Compound & Symmetry & System & Functional & Theoretical energy gap [eV] & measured \\
\hline
tetragonal Hf-Ti-Ag compound HfTiAg & #107 & - & HSE06 & 0.00 & - \\
Rb2AsGeH & P21/m & - & LDA & 0.16 & - \\
Rh2Pt5 & C2/m & +1% uniaxial strain along [100] & MS-PBEl & 0.00 & - \\
rhombohedral lithium copper bromide Li$_{3}$CuBr$_{6}$ & #146 & - & PBEsol+DMFT & 0.00 & - \\
orthorhombic ordered Ga$_{0.4}$Al$_{0.6}$N & #44 & - & DD-RSH-CAM & 5.16 & Ga0.4Al0.6N (alloy, wurtzite, P63mc): band gap = 4.72 eV (film, 295 K, optical transmission) \\
cubic V-Ag compound V$_{3}$Ag & #221 & at 7.5 GPa & PBEsol+SOC & 0.00 & - \\
tetragonal AlB$_{4}$N$_{5}$ & #119 & -0.5% biaxial strain in the (100) plane & PBEsol & 3.07 & - \\
orthorhombic cadmium tin oxide CdSnO$_{2}$ & #25 & - & HSE06+D3(BJ) & 1.20 & - \\
tetragonal hafnium germanide Hf$_{2}$Ge & #140 & +1.5% uniaxial strain along [001], other dimensions held & HSE06 & 0.00 & unstrained Hf2Ge (I4/mcm): band gap = 0 eV (metallic, no gap) \\
cubic Hf$_{2}$Zr$_{6}$ON & #225 & +1% uniaxial strain along [110], other dimensions held & TM & 0.00 & - \\
monoclinic titanium cobalt tin antimonide Ti$_{8}$Co$_{4}$SnSb$_{3}$ & #8 & - & HSE06 & 0.00 & - \\
orthorhombic Ta-Co compound TaCo$_{5}$ & #65 & spins ferromagnetic & PBEsol & 0.00 & - \\
FeNi9Pd2 & P4/mmm & - & PBEsol & 0.00 & - \\
trigonal cadmium zinc bismuth antimonide CdZn$_{2}$BiSb & #164 & -1.5% biaxial strain in the (0001) plane, other dimensions held & HSE06 & 0.00 & - \\
hexagonal vanadium gallium carbide V$_{2}$GaC & #194 & +1.2% biaxial strain in the (10-10) plane & HSE06 & 0.00 & - \\
monoclinic C$_{4}$H$_{5}$N$_{2}$O$_{3}$P & #14 & at 3 GPa & HSE06+D3(BJ) & 3.86 & - \\
orthorhombic Ti-Mo-Co compound Ti$_{4}$MoCo & #65 & - & PBEsol & 0.00 & - \\
rhombohedral SrAsH & #160 & -1.5% biaxial strain in the (0001) plane & HSE06 & 1.26 & - \\
triclinic C$_{4}$H$_{12}$I$_{4}$N$_{2}$ & #2 & at 1.5 GPa & HSE06 & 2.69 & - \\
InAl3N2P2 & P3m1 & on the lattice of GaAl3N2P2 & vdW-DF-cx & 0.00 & - \\
cubic Co-V compound CoV & #221 & +1% uniaxial strain along [110] & HSE06 & 0.00 & - \\
corundum-type In$_{2}$S$_{3}$ & - & -0.75% uniaxial strain along [0001] & r2SCANh & 1.66 & unstrained In2S3 (β, I41/amd): band gap = 2.0 eV \\
monoclinic Se$_{2}$I & #12 & - & evGW0@r2SCAN & 0.95 & - \\
NaCoCl3 & Cmc21 & - & rev-vdW-DF2 & 0.42 & - \\
orthorhombic hafnium tin oxide Hf$_{3}$SnO$_{8}$ & #65 & - & HSE06 & 3.73 & - \\
monoclinic ordered Mg$_{0.8}$Hg$_{0.2}$S$_{0.4}$Te$_{0.6}$ & #8 & on the lattice of Cd4HgS2Te3 & r2SCAN & 1.52 & - \\
tetragonal Sr$_{2}$ZrO$_{2}$Se$_{2}$ & #139 & - & DD-RSH-CAM+SOC & 3.17 & - \\
rhombohedral ordered Mg$_{0.5}$Zn$_{0.5}$In$_{2}$Se$_{4}$ & #160 & - & SOGGA & 0.00 & - \\
triclinic C$_{7}$H$_{10}$Se$_{5}$ & #1 & - & GW (G0W0@r2SCAN) & 3.32 & - \\
tetragonal Mn-Pt-Cu compound Mn$_{3}$Pt$_{12}$Cu & #123 & - & HSE06 & 0.00 & - \\
monoclinic Ga$_{4}$Al$_{2}$P$_{3}$As$_{3}$ & #6 & - & HSE06@PBE & 1.92 & - \\
Cu7Au2 & P-31m & - & HSE12s & 0.00 & - \\